First-principles data

We ran r2SCAN on Ta$_{16}$Al$_7$SbO$_{48}$ (Fmmm) (spin-restricted) and found that its atomic volume is 10.9 Å^3/atom.
When YBi3Nb12O36 (Cm) is calculated with r2SCANh, the atomic volume is 12.7 Å^3/atom.
We ran LDA on Al$_3$Zr$_3$C$_5$ (P6$_3$/mmc) and found that its atomic volume is 11.8 Å^3/atom.
We ran r2SCAN+rVV10 on ordered DySe$_{0.5}$S$_{0.5}$ (R3m) and found that its atomic volume is 22.1 Å^3/atom.
When Bi$_8$CuAl$_7$B$_{16}$O$_{48}$ (P1) is calculated with r2SCAN, the atomic volume is 13.3 Å^3/atom.
When Bi5AlGeO12 (C2) is calculated with r2SCAN, the atomic volume is 13.5 Å^3/atom.
When InHfIr$_2$ (I4/mmm) is calculated with r2SCAN, the atomic volume is 16.9 Å^3/atom.
When B2 CoAl (Pm-3m) is calculated with r2SCAN, the atomic volume is 11.4 Å^3/atom.
We ran r2SCAN+rVV10 on Sn$_8$Ni$_3$La$_4$ (Pmm2) and found that its atomic volume is 24.5 Å^3/atom.
We ran r2SCAN+rVV10 on SnGe4O9 (C2) and found that its atomic volume is 12.6 Å^3/atom.
Experiment gives MgSrP2O7 (P21/c) a volume of 12.72 Å³/atom (293 K, diffraction). We ran r2SCAN on MgSrP$_2$O$_7$ (P2$_1$/c) and found that its atomic volume is 12.8 Å^3/atom.
We ran r2SCAN on Co$_2$FeSc (Fm$\bar{3}$m) and found that its atomic volume is 13.3 Å^3/atom.